crystal	space group	case	method	remark	longitudinal sound speed in the polycrystalline material [km/s]	speed of sound (shear waves, polycrystal) [km/s]	elastic Debye temperature θD [K]	measured
rock-salt tin(II) sulfide	-	-	PET-OMat-S (machine-learned potential)	-	4.134	2.202	250.4	SnS (Pnma): longitudinal speed of sound 3715 m/s, or 3.715 km/s (ultrasonic pulse echo), transverse speed of sound 1701 m/s (ultrasonic pulse echo), Debye temperature 198 K (from elastic constants, ultrasonic pulse echo)
TlCl (thallous chloride)	No. 225	-	PET-OMat-S (machine-learned potential)	-	2.233	1.108	113.5	TlCl (CsCl type, Pm-3m): transverse speed of sound 1.159 km/s (298 K, Hill average from single-crystal constants, ultrasonic pulse); TlCl (Pm-3m): longitudinal speed of sound 2.26 km/s (298 K); TlCl (cubic, Pm-3m): Debye temperature 126 K (single crystal)
GaP	P-6m2	-	GGA-PBE	-	4.757	2.401	305.1	GaP (F-43m): longitudinal speed of sound 6.32 km/s (298 K), transverse speed of sound 3.75 km/s; GaP (zincblende, F-43m): Debye temperature 468 K
TaNbGe	P3m1	-	GGA-PBE	-	4.394	1.811	231.3	-
CuAu-I ordered InGaAs2	P-4m2	-	PBE+D3	doubtful: the k-mesh, or the interpolation on it, may be too coarse	4.278	2.378	266.1	-
B1 indium(III) nitride	-	-	GGA-PBE	-	5.868	3.390	473.3	InN (wurtzite, P63mc): Debye temperature 660 K (calorimetric, calorimetry)
ZrV3N4	No. 221	-	MACE-MPA-0 (machine-learned potential)	-	7.471	3.755	587.3	-
NbN (niobium mononitride)	No. 225	constrained to the ZrN lattice	MACE-MPA-0 (machine-learned potential)	-	5.394	2.407	350.8	unstrained NbN (Fm-3m): Debye temperature 363 K (calorimetric, heat capacity); unstrained NbN (hexagonal epsilon-NbN, P63/mmc): longitudinal speed of sound 8.77 km/s (ceramic, 300 K, ultrasonic interferometry), transverse speed of sound 4.91 km/s (ceramic, 300 K, ultrasonic interferometry)
half-Heusler ScNiSb	F-43m	-	PET-OMat-S (machine-learned potential)	-	5.444	3.219	398.2	-
Al4PAs2Sb	No. 25	-	GGA-PBEsol	-	5.773	3.234	373.1	-
zinc-blende gallium bismuthide	-	-	SevenNet-0 (machine-learned potential)	-	2.403	1.088	113.7	-
L10 NiFe	P4/mmm	-	GGA-PBE	-	6.122	3.216	476.8	NiFe (alloy, Fm-3m): Debye temperature 419 K (from elastic constants, from low-temperature single-crystal elastic constants)
zinc-blende SiGe	-	-	GFN1-xTB (tight binding)	-	5.960	3.287	382.7	-
Mo6AlSn	No. 200	-	PET-MAD-S 1.6 (machine-learned potential)	-	6.082	3.533	464.2	-
rock-salt InAs	Fm-3m	-	MACE-MPA-0 (machine-learned potential)	-	3.836	1.998	232.7	InAs (F-43m): longitudinal speed of sound 4.2 km/s, transverse speed of sound 2.35 km/s, Debye temperature 262 K
CsSrI3 (cesium strontium iodide)	No. 221	-	SevenNet-0+D3(BJ) (machine-learned potential)	-	2.296	1.111	99.83	-
cubic barium titanium oxide	No. 221	4 GPa	r2SCAN meta-GGA	-	7.689	4.514	642.3	BaTiO3 (P4mm) at ambient pressure: longitudinal speed of sound 5.64 km/s, transverse speed of sound 3160 m/s (298 K, poled ceramic, constant D)
Hf4CN3	No. 221	-	PET-MAD-S 1.6 (machine-learned potential)	-	5.805	3.389	490.8	-
rock-salt lead(II) telluride	-	-	PET-OMat-S (machine-learned potential)	-	2.783	1.501	151.8	longitudinal speed of sound 2900 m/s (NaCl type), transverse speed of sound 1610 m/s (rock-salt, ultrasonic), Debye temperature 130 K (calorimetric, average over 20-260 K)
L12 NbZn3	Pm-3m	-	PET-OMat-S (machine-learned potential)	-	5.269	2.990	398.6	-
cubic perovskite cesium zinc trifluoride	-	-	PET-MAD-S 1.6 (machine-learned potential)	-	4.663	2.501	337.5	-
cubic cadmium selenide	No. 216	constrained to the HgSe lattice	MACE-MPA-0 (machine-learned potential)	-	3.211	1.609	170.8	unstrained CdSe (P63mc): longitudinal speed of sound 3.86 km/s (300 K), transverse speed of sound 1.59 km/s, Debye temperature 181 K
Sc3GaSi	No. 221	-	PBE+rVV10L	-	5.990	3.553	404.5	-
PdNi	No. 164	-	GGA-PBEsol	-	5.157	2.354	338.3	-